## hexagonal ZrMoN$_{2}$ (#187)
WC results
volume: 12.7 Å³ per atom

## W4S5Se3 (Pm), +0.5% biaxial strain in the (001) plane
PET-OMAD-S+D3(BJ) (machine-learned potential) results
volume: 17.5 Å³ per atom

## rhombohedral Li$_{2}$MgMn$_{3}$O$_{8}$ (#166), +2.4% axial strain in the [0001] direction
DFT-PBEsol results
volume: 9.9 Å³ per atom

## tetragonal ordered Hf$_{0.5}$Ti$_{0.5}$O$_{2}$ (#113)
SevenNet-0 (machine-learned potential) results
volume: 11.7 Å³ per atom

## trigonal Rb$_{2}$PdC$_{2}$ (#164)
DFT-PBEsol results
volume: 25.8 Å³ per atom
lab value: volume = 26.30 Å³/atom (diffraction)

## wurtzite CdS
rSCAN results
volume: 25.2 Å³ per atom
lab value: volume = 25.12 Å³/atom (diffraction)

## Hf2CoNi2Si4 (Imm2), at 10 GPa
PET-MAD-S 1.6 (machine-learned potential) results
volume: 13.7 Å³ per atom

## ZrSiO4 (Pmc21)
SevenNet-0 (machine-learned potential) results
volume: 17.9 Å³ per atom
lab value: ZrSiO4 (I41/amd): volume = 10.86 Å³/atom (diffraction)

## tetragonal HfVS$_{4}$ (#119), at p = 5 GPa
SevenNet-0 (machine-learned potential) results
volume: 19.1 Å³ per atom

## monoclinic ordered Hf$_{0.25}$Ti$_{0.75}$O$_{2}$ (#8), under biaxial strain of -1.2% in the (001) plane
GFN1-xTB (tight binding) results
volume: 11.1 Å³ per atom

## monoclinic ordered GeS$_{0.5}$Te$_{0.5}$ (#6)
DFT-PBEsol results
volume: 24.0 Å³ per atom

## C14 TiMn$_{2}$
DFT-r2SCAN results
volume: 12.3 Å³ per atom
lab value: volume = 13.38 Å³/atom (diffraction)